Computed values

As measured, Si (Cmcm) has a = 3.815, b = 10.684, c = 12.628 Å (single crystal, 100 K, single-crystal X-ray diffraction, on the paper's own axes). As measured, unstrained Si (Si24, Cmcm) has a density of 2.163 g/cm³. According to PBE, open-framework silicon (Si24) (biaxially strained by -2.25% in the (001) plane) has a unit cell dimension a of 3.771 angstrom, a lattice parameter b of 10.52 angstrom, a cell length c of 12.93 angstrom, a calculated density of 2.182 g/cm³, a mean NN distance of 2.320 angstrom and a minimum distance from Si to its nearest neighbors of 2.312 angstrom.
At the PBE+U level, FeTiSr3O6 (space group No. 167) shows a unit cell dimension a of 9.842 angstrom and a cell length c of 10.96 angstrom.
Measurements on WN (hexagonal, P-6m2) find a density of 15940 kg/m³, or 15.94 g/cm³. At the r2SCAN level, tungsten mononitride (WN) (space group No. 186) shows a unit cell dimension a of 2.903 angstrom, a cell length c of 6.443 angstrom, a calculated density of 13.97 g/cm³, a mean NN distance of 1.999 angstrom, a minimum distance from W to its nearest neighbors of 1.999 angstrom and a maximum first-shell bond length around tungsten of 2.075 angstrom.
At the PBEsol level, Hf2SrCaO6 (space group No. 123) shows a unit cell dimension a of 4.077 angstrom, a cell length c of 8.152 angstrom, a calculated density of 7.117 g/cm³, a mean NN distance of 2.202 angstrom, a minimum distance from Hf to its nearest neighbors of 2.022 angstrom and a maximum first-shell bond length around hafnium of 2.054 angstrom.
When MnCuO2 (crednerite, C2/m) at ambient pressure is measured, the density is 5.34 g/cm³. When MnCuO2 (triclinic distorted delafossite, C-1 setting, P-1) is measured, a = 5.575, b = 2.88, c = 5.893 Å (2 K, neutron powder diffraction, on the paper's own axes). At the r2SCAN level, MnCuO2 (space group No. 2) (at 3 GPa) shows a unit cell dimension a of 2.860 angstrom, a lattice parameter b of 3.082 angstrom, a cell length c of 5.872 angstrom, a calculated density of 5.584 g/cm³, a mean NN distance of 1.848 angstrom and a minimum distance from O to its nearest neighbors of 1.825 angstrom.
At the PBEsol level, AlGaInN3 (space group No. 9) shows a unit cell dimension a of 9.824 angstrom, a lattice parameter b of 5.658 angstrom, a cell length c of 5.273 angstrom, a calculated density of 5.747 g/cm³, a mean NN distance of 1.944 angstrom and a lattice angle β of the conventional cell of 90.09 deg.
At the PBE+U level, CrRbTe2O8 (space group No. 150) shows a unit cell dimension a of 5.750 angstrom and a cell length c of 8.143 angstrom.
According to r2SCAN, PtRu (space group No. 123) has a unit cell dimension a of 2.714 angstrom, a cell length c of 3.908 angstrom, a calculated density of 17.08 g/cm³, a mean NN distance of 2.714 angstrom, a minimum distance from Pt to its nearest neighbors of 2.714 angstrom and a maximum first-shell bond length around platinum of 2.739 angstrom.